Computed values

According to B3LYP, Sr2SnS3F2 (space group Pnma, No. 62) has a unit-cell parameter a of 6.063 Å, a b of 19.169 Å and a unit-cell edge length c of 6.094 Å. When Sr2SnS3F2 (Pnma) is measured, a = 5.936, b = 18.842, c = 5.949 Å (diffraction, on the paper's own axes).
According to QSGW, orthorhombic perovskite strontium metaplumbate (using the r²SCAN-relaxed structure) has a computed smallest direct gap of 2.28 eV. In experiments on it, the band gap is 1.76 eV (optical).
At the BEEF-vdW level, B2 LaMg shows an average volume per atom of 31.5 Å³/atom. Measurements on it find a volume of 31.17 Å³/atom (diffraction).
At the r²SCAN+D3 level, copper iron disulfide (CuFeS2) (space group I-42d, No. 122) (remark: D3 may have made this false) shows a longitudinal velocity of sound of 5.32 km s⁻¹, a transverse speed of sound of 2.47 km s⁻¹ and a Debye temperature TD of 316 K. In the lab, it shows a longitudinal speed of sound of 4.72 km/s (tetragonal chalcopyrite, ceramic, 300 K, ultrasonic 5 MHz transducer), a transverse speed of sound of 2.536 km/s (tetragonal chalcopyrite, ceramic, 300 K, ultrasonic 5 MHz transducer) and a Debye temperature of 319 K (tetragonal chalcopyrite, ceramic, 300 K, from elastic constants, derived from ultrasonic sound velocities).
According to PBEsol, at 300 K with vibrations, on the crystal relaxed again in that, bcc elemental barium has an average volume per atom of 59.1 Å³/atom. Measurements on it find a volume of 63.44 Å³/atom (300 K, diffraction).
According to DFT (r2SCAN), MgCu2 Laves phase has a cohesive energy per atom of 3.29 eV per atom.
According to hybrid DFT (HSE06), ZnTe (space group F-43m) has an aggregate shear modulus of 24.3 GPa, an orientation-averaged Young's modulus of 62.2 GPa, a polycrystalline Poisson's ratio ν of 0.280, a c11 of 68.6 GPa, a c12 of 36.5 GPa and a c13 of 36.5 GPa. In the lab, it shows a shear modulus of 23.5 GPa, a Young's modulus of 61.3 GPa (bulk sample, nanoindentation), a Poisson's ratio of 0.3 (isotropic average of measured elastic constants), a C11 of 71.1 GPa (B3, single crystal, 295 K) and a C12 of 40.7 GPa (cubic).
At the DFT (r2SCAN) level, PbVO3Cl (space group Pnma, No. 62) shows an E_form of -2.10 eV per atom.
At the PET-MAD (a learned potential that was trained on r²SCAN), at its own relaxed structure and not DFT's level, Nb5Ga3 (space group I4/mcm, No. 140) shows an average volume per atom of 16.8 Å³/atom. Measurements on it find a volume of 16.78 Å³/atom (diffraction).
At the DFT (PBE) level, AlVTe2O8 (space group P21/c, No. 14) shows an E_form of -1.81 eV per atom.
According to PBE+D3, manganese thiophosphate (MnPS3) (space group C2/m, No. 12) (remark: D3 may have made this false) has an average volume per atom of 19.5 Å³/atom.
At the optB88-vdW level, Ag8SiS6 (space group Pna21, No. 33) (remark: it relaxed far from the starting structure) shows a unit-cell parameter a of 15.180 Å, a b of 7.488 Å and a unit-cell edge length c of 10.609 Å. When it is measured, a = 15.058, b = 7.436, c = 10.541 Å (298 K, powder XRD, on the paper's own axes).
According to r²SCAN+rVV10, CeCo3B2 (space group P6/mmm, No. 191) has an E_form of -0.40 eV per atom.
At the LAK level, xenotime yttrium(III) phosphate (space group I41/amd, No. 141) (using the r²SCAN-relaxed structure) shows a computed smallest direct gap of 6.86 eV. When it is measured, the optical gap is 8.55 eV (powder, 7 K, exciton peak in VUV luminescence excitation spectrum).
At the r²SCAN+D3 level, ytterbium dichloride (YbCl2) (space group Pbca, No. 61) shows a computed energy band gap of 1.43 eV.
According to OFR2, rock salt ytterbium(II) selenide (space group Fm-3m, No. 225) has a unit-cell parameter a of 5.737 Å. As measured, it has a = 5.93 Å.